Computed values

Crystal  Symmetry  Case  Theory  Remark  Result  expt.
C2H6Cd  P2_1/c  -  optB86b-vdW  doubtful  hole effective mass (harmonic mean over directions) 1.722 m_e  -
Ni2SiO4  Fd-3m  -1.5% uniaxial strain along [111]  r2SCAN meta-GGA  -  hole effective mass (harmonic mean over directions) 1.356 m_e; maximum local spin moment 1.663 Bohr magnetons; elastic strain energy 1.874 meV per atom; uniaxial stress (+ tensile, − compressive) -4.067 GPa  unstrained Ni2SiO4 (Pnma): ordered moment = 2.03 μB (for Ni, 2 K, neutron powder diffraction)